Within PBEsol, HfNb2Au9 (P-3m1) is found to have a V/N of 17.6 Å^3/atom. CdIn2GeO6 (R3) was studied in MACE-MPA-0 (machine-learned potential), where its V/N equals 12.5 Å^3/atom. monoclinic C4Hf2Ta3V (C2, No. 5) was studied in r2SCAN+D3(BJ), where its V/N equals 13.2 Å^3/atom. orthorhombic ordered W2Al0.5Ga0.5 (Cmmm, No. 65) was studied in PBEsol, where its V/N equals 15.3 Å^3/atom. tetragonal PScY (I4/mmm, No. 139) was studied in HSE06, where its V/N equals 20.9 Å^3/atom. Within HSE06, SnCoGe (F-43m) is found to have a V/N of 16.8 Å^3/atom. Within HSE06, chalcopyrite silver aluminium sulfide (+1.2% biaxial strain in the (110) plane) is found to have a V/N of 21.6 Å^3/atom. Experimentally, unstrained AgAlS2 (I-42d) has a volume of 20.80 Å³/atom (diffraction). rhombohedral EuNi3 (R-3m, No. 166) was studied in PBEsol+U, where its V/N equals 17.0 Å^3/atom.